Calculated properties

compound	space group	case	theory	remark	result	lab value
HfTiTe$_{4}$	P-3m1	point defect Nb$_{Hf}$, 1 out of 4	PET-MAD-S 1.6 (machine-learned potential)	doubtful: it includes the strain energy of another functional's geometry	substitution energy 1.56 eV	-
MnP-type IrSi	Pnma	(100) surface, 8.4 Å film	LDA	-	work function 5.09 eV	IrSi (Pnma): work function 5.08 eV (photoemission in UHV)
BaReO$_{3}$	Pm-3m	-	PBE	-	lattice constant a 4.053 Å	-
Ga$_{4}$AlAs$_{5}$	R3m	neutral point defect Al$_{Ga}$ (site 3 of 4), simulation box of 40 atoms	r2SCAN	-	mean outward shift of the defect site's first shell of neighbours -0.002 Å; largest shift of a host atom 0.004 Å	-